Simulation summary

Pd₈Zr₄Y₃ (I4/mmm) by DFT-r2SCAN => energy of formation -0.77 eV per atom
ScBaRbGe₂O₇ (P2₁/m) by DFT-r2SCAN => energy of formation -2.58 eV per atom
pyrochlore Y2Ge2O7 (Fd-3m) by DFT-r2SCAN => net moment 0.00 μB per atom
electron-doped H/Si₁Ge₁/CH₃ (strain ε = −2.5%, n_s = 1.2×10¹³ cm⁻²) by LDA (rigid bands) => Stark shift of the gap -59 meV, gate voltage 2.00 V, capacitance-equivalent thickness 1.68 nm
CaBa₂F₆ (P3̄) by r²SCAN+rVV10 => net moment 0.00 μB per atom
Ca₂PO₄I (Pbcm) by DFT-r2SCAN => volume 15.5 Å³ per atom
AlLuS₃ (Pnma) by DFT-r2SCAN => net moment 0.00 μB per atom
α-PbO₂ (Pbcn) by HSE06+D3 => volume 13.2 Å³ per atom [lab value: volume = 13.49 Å³/atom (diffraction)]
CaRb₂H₄ (I4/mmm) by DFT-r2SCAN => density 2.41 g/cm³, cohesive energy 2.28 eV/atom
Cu₂EuTe₂ (P3̄m1) by r²SCAN+rVV10 => calculated least direct gap 0.37 eV
Zr₂YPo₃Te₃(0001) (P3̄1m) by r²SCAN+rVV10 => work function 5.45 eV
hexagonal YbCu5 (P6/mmm) by DFT-r2SCAN => net moment 0.00 μB per atom
Nb₄HfSb₃Te (Cm) by DFT-r2SCAN => density 8.68 g/cm³, energy above competing phases 52 meV/atom, cohesive energy 5.11 eV/atom, states at Fermi level 0.34 per eV per atom
Al₃ScSiC₄ (P3m1) by DFT-HSE06 => calculated band gap 1.45 eV
TiO2-II (Pbcn) by DFT-HSE06 => calculated band gap 4.22 eV [lab value: TiO2 (Pbcn): band gap = 3.18 eV (powder, nanostructure, valence-loss EELS and UV-VIS diffuse reflectance)]
Zr₃YN₅ (Cm) by DFT-r2SCAN => calculated band gap 1.30 eV
LuInS3 (Cmc21) by DFT-r2SCAN => shear modulus 15 GPa, Young's modulus 38 GPa
TlZrF5 (P21/c) by DFT-r2SCAN => net moment 0.00 μB per atom
GaCuSiSe₄ (I4̄) by DFT-HSE06 => calculated band gap 2.69 eV
YbCs₂I₂F₂(001) (I4/mmm) by r²SCAN+rVV10 => surface energy 0.14 J/m²
Ga₁₆Co₂Ti₄H (I4mm), non-spin-polarized by DFT-r2SCAN => volume 14.6 Å³ per atom
CrGeTe2 (P4/mmm) by DFT-HSE06 => largest atomic moment 3.99 μB, magnetisation 0.48 T, lead of parallel spins over the best other order 40 meV per magnetic atom
Al₄MoW (P4/mmm) by a learned potential, on a structure that the potential relaxed and DFT didn't => volume by a learned potential, on a structure that it relaxed and DFT didn't 15.16 Å³ per atom, formation energy by a learned potential, on a structure that it relaxed and DFT didn't -0.023 eV per atom, energy above rivals by a learned potential, on a structure that it relaxed and DFT didn't 241 meV per atom
Al₂CaSi₂ (P3̄m1) by DFT-PBEsol => energy of formation -0.30 eV per atom